Calculated properties

| Compound | Space group | System | Functional | Remark | Result | experiment |
|---|---|---|---|---|---|---|
| tetragonal InTe | I4/mcm | +1.5% shear strain between [100] and [001] | DFT-PBE | - | energy relative to the unstrained cell 0.282 meV/atom; shear stress 0.179 GPa | - |
| gamma-MgH2 | Pbcn | started as Pca21 | DFT-r2SCAN | - | static dielectric constant 10 | - |
| Hf2ZrS6 | R-3 | - | HSE06@PBE | - | computed band gap 1.7 eV | - |
| HfN | P6_3/mmc | - | DFT-PBE | - | formation energy -1.8 eV per atom | HfN (Fm-3m): formation enthalpy = -1.938 eV/atom (298 K) |
| PbSe | Fm-3m | at 4 GPa | DFT-r2SCAN | - | volume 28 Å³ per atom | PbSe (Fm-3m) at ambient pressure: volume = 28.45 Å³/atom (120 K, diffraction) |
| CaZnO2 | Cmmm | - | DFT (LDA) | - | computed band gap 1.6 eV | - |
| Na2Nb2O3S3 | R3 | - | DFT-HSE06 | - | computed smallest direct gap 2.099 eV | - |
| LiSbO3 | R-3 | - | DFT-PBEsol | without LO-TO splitting | highest zone-center phonon 630 cm⁻¹ | - |
| TaTi3Si3Ge | Pm | - | DFT-PBEsol | - | density 6.692 g/cm³; mean distance to the nearest neighbour 2.495 Å; lattice constant a 5.002 Å; lattice constant b 3.674 Å; lattice constant c 6.500 Å; β of the conventional cell 90.21 ° | - |
| Au3AgIn | P3m1 | -2% biaxial strain in the (0001) plane | DFT (LDA) | - | volume 19 Å³ per atom | - |
| TiO2 | P3_221 | - | LAK | - | volume 20 Å³ per atom | TiO2 (P42/mnm): volume = 10.41 Å³/atom (diffraction) |
| Cu2InAlO4 | R-3m | - | LDA+U | doubtful | hole mass (harmonic mean over directions) 2.391 m_e | - |
| Sc2V2PtCu | P4/mmm | at 8 GPa | optB88-vdW | - | density of states within about 0.2 eV of the Fermi level 0.904 states/eV per atom | - |
| V3Mn3Ga2N2 | P-4m2 | - | DFT-PBE | - | magnetic moment 0.4 μB per atom | - |
| AlGaMgO4 | R3m | - | DFT-PBE | - | static dielectric constant 14 | - |
| Sr2MnFeO6 | P4/mmm | +1.6% biaxial strain in the (100) plane | DFT-r2SCAN | - | density of states within about 0.2 eV of the Fermi level 0.117 states/eV per atom; spin polarisation near the Fermi level 43.78 %; largest spin moment on one atom 3.307 μB | - |